Calculations on Al$_3$Sc$_2$YN$_6$ (Cm) with PBE0 yield a calculated band gap E$_g$ of 4.57 eV. Calculations on hexagonal FeSe (P63/mmc) with PBE yield an atomic volume of 16.0 Å³ per atom. In the lab, it shows a volume of 17.02 Å³/atom (diffraction). Calculations on AlYO$_3$ (Cm) with RPBE yield a conduction-band effective mass of 0.76 m_0. With MS2, we obtain for cubic HfO$_2$ a conduction-band effective mass of 0.83 m_0. With PBEsol, we obtain for B82 InNi$_2$ (under an applied pressure of 4.5 GPa) an atomic volume of 13.1 Å³ per atom. In the lab, InNi2 (P63/mmc) at ambient pressure shows a volume of 13.56 Å³/atom (diffraction). Calculations on kagome SnFe with PBEsol (remark: not the ground state) yield a magnetic moment of 0.82 Bohr magnetons per atom. With PBE0@PBE, we obtain for Ta$_3$SeI$_7$ (P6$_3$mc) (under an applied pressure of 8 GPa) a calculated min. direct gap of 1.893 eV. With SevenNet-l3i5 (machine-learned potential), we obtain for Hf2GeSiO8 (I-4) an elastic stiffness constant C$_{44}$ of 72.58 GPa, a Hill-averaged Poisson ratio of 0.324, a speed of sound (longitudinal, polycrystalline) of 6.601 km/s, a S-wave velocity of the polycrystalline material of 3.370 km/s and a Debye temperature (elastic) of 518.0 K. With PBEsol, we obtain for Mn$_6$SiSnC$_2$ (P4/mmm) ((001) in-plane biaxial strain of +2.4%, no out-of-plane cell relaxation) a DOS within ~0.2 eV of E$_F$ of 0.751 states/eV per atom, a spin polarization P close to the Fermi level of -36.44 %, a max. atomic spin moment m$_s$ of 1.078 Bohr magnetons and an average in-plane stress (tensile positive) of 12.90 GPa. With LDA, we obtain for Cd$_4$La (I4/mmm) an atomic volume of 24.2 Å³ per atom. With revPBE+D3, we obtain for wurtzite HgS a calculated band gap E$_g$ of 0.00 eV. Experimentally, HgS (α (cinnabar, hexagonal), P3121) has a band gap of 2.0 eV. With PET-OMat-S+D3(BJ) (machine-learned potential), we obtain for TaCu$_3$Te$_3$Se (R3m) an atomic volume of 23.8 Å³ per atom. With SevenNet-l3i5 (machine-learned potential), we obtain for BaH2GeO4 (I-42d) a lowest Γ-point phonon frequency excluding acoustic modes (imaginary reported as negative) of -614.4 cm^-1. Calculations on GeSe (P6$_3$mc) with PET-OMat-S (machine-learned potential) (remark: doubtful: it includes the strain energy of another functional's geometry) yield a total-energy difference E − E_R3m of 102.3 meV atom⁻¹. With PBEsol, we obtain for AlGa$_2$InO$_6$ (R3) (-3% axial strain in the [1$\bar{1}$00] direction) a conduction-band effective mass of 0.25 m_0. Calculations on In$_2$AsN (P$\bar{4}$m2) (under biaxial strain of -1% in the (001) plane) with vdW-DF (remark: doubtful) yield a DOS within ~0.2 eV of E$_F$ of 0.159 states/eV per atom. Calculations on AlGaNP (P3m1) (under an applied pressure of 6 GPa) with PBEsol0 (remark: doubtful: the run may have ended in a false, metastable or unconverged electronic or spin state) yield a calculated min. direct gap of 0.822 eV. With PBE, we obtain for Fe$_3$Y$_4$B$_6$ (R$\bar{3}$m) an atomic volume of 13.8 Å³ per atom. With SevenNet-0 (machine-learned potential), we obtain for Zn$_6$O$_4$SeS (P$\bar{3}$m1) a lowest Γ-point phonon frequency excluding acoustic modes (imaginary reported as negative) of 34.76 cm^-1. Calculations on VSTe (R3m) (at 2 GPa) with LDA yield a magnetic moment of 0.05 Bohr magnetons per atom. Calculations on Al6AsSb5 (P3m1) (on the lattice of Ga6AsSb5) with LDA yield a mean NN distance of 2.573 Å and an average nearest-neighbor distance at the 4-coordinate Al site of 2.595 Å. With vdW-DF-cx, we obtain for ReSSe (P-3m1) (remark: without LO-TO splitting) a highest phonon wavenumber at q = 0 (without LO–TO splitting) of 378 cm^-1. Calculations on cubic perovskite CaHfO3 (Pm-3m) with PBE yield a conduction-band effective mass of 0.52 m_0. With MACE-MPA-0 (machine-learned potential), we obtain for Zn$_2$CdCu$_2$O$_5$ (R3m) a formation enthalpy of -1.01 eV atom⁻¹.